DFT results

When Cu10AlIn [P-62m] is calculated with MACE-MPA-0 (machine-learned potential), the E_f is -0.05 eV/atom.
When ordered In0.2Ga0.8Sb [Cm, monoclinic] is calculated with DFT (r2SCAN), the E_f is -0.23 eV/atom.
We ran MACE-MPA-0 (machine-learned potential) on AsS [F-43m] (remark: doubtful: it includes the strain energy of another functional's geometry) and found that its E_f is 0.49 eV/atom. When AsS (realgar (β)) is measured, the formation enthalpy is -33.6 kJ/mol (298 K).
We ran MACE-MPA-0 (machine-learned potential) on ScInGa2S6 [Imm2, orthorhombic] and found that its E_f is -0.84 eV/atom.
We ran hybrid DFT (HSE06) on full-Heusler ZrRu2Sn (remark: doubtful: it includes the strain energy of another functional's geometry) and found that its E_f is -0.87 eV/atom.
We ran PBEsol+D3(BJ) on AlAsSiS [P3m1, trigonal] and found that its E_f is -0.46 eV/atom.
We ran DFT (LDA) on AgTaI6 [C2/m, monoclinic] (remark: doubtful: it includes the strain energy of another functional's geometry) and found that its E_f is -0.74 eV/atom.
We ran SevenNet-l3i5+D3(BJ) (machine-learned potential) on Y2ZnHfO6 [C2/m, monoclinic] and found that its E_f is -3.10 eV/atom.
When Ti3Pt2NiSi3 [Cc] is calculated with DFT (r2SCAN), the E_f is -0.96 eV/atom.
We ran MACE-MPA-0+D3(BJ) (machine-learned potential) on xenotime-type LuPO4 and found that its E_f is -3.31 eV/atom. Experimentally, it has a formation enthalpy of -1956 kJ/mol, or -3.378 eV/atom (powder, 298.15 K, oxide-melt solution calorimetry).
When CsNaZnS2 [C2/c, monoclinic] is calculated with hybrid DFT (HSE06), the E_f is -1.13 eV/atom.
When CuCoPtPd [Pmmm, orthorhombic] is calculated with PET-OMat-S (machine-learned potential), the E_f is -0.01 eV/atom.
When ordered Sn1.5Si1.5N4 [C2, monoclinic] is calculated with WC (remark: doubtful: it includes the strain energy of another functional's geometry), the E_f is -0.37 eV/atom.
When ZrTe3 [P21/m] is calculated with hybrid DFT (HSE06) (remark: doubtful: it includes the strain energy of another functional's geometry), the E_f is -0.84 eV/atom.
We ran DFT (LDA) on ordered Sb2S1.5Te1.5 [Cm, monoclinic] (remark: doubtful: it includes the strain energy of another functional's geometry) and found that its E_f is -0.23 eV/atom.
When Ti4InSnC2 [P-6m2, hexagonal] is calculated with GAM, the E_f is -0.40 eV/atom.
We ran DFT (r2SCAN) on Ga4SiC4 [P6_3mc, hexagonal] and found that its E_f is 0.30 eV/atom.
When Nb8Ru3Zn [P4/mmm, tetragonal] is calculated with DFT (r2SCAN), the E_f is -0.15 eV/atom.
We ran TPSS on V4AuAlSi2 [P-6m2, hexagonal] (remark: doubtful: it includes the strain energy of another functional's geometry) and found that its E_f is 0.12 eV/atom.
When RuRhPtAl [F-43m, cubic] is calculated with PET-OMat-S (machine-learned potential), the E_f is -0.26 eV/atom.
When MoRu4Al3 [Cmmm, orthorhombic] is calculated with SG4 (remark: doubtful: it includes the strain energy of another functional's geometry), the E_f is -0.54 eV/atom.
We ran PET-OMAD-S (machine-learned potential) on Hf2MgC [Cmcm] and found that its E_f is -0.50 eV/atom.
When NaTlAs [C2/m] is calculated with DFT-PBEsol, the E_f is -0.19 eV/atom.
We ran BEEF-vdW on Rb5RhSeO2 [P4/mmm] and found that its E_f is -1.03 eV/atom.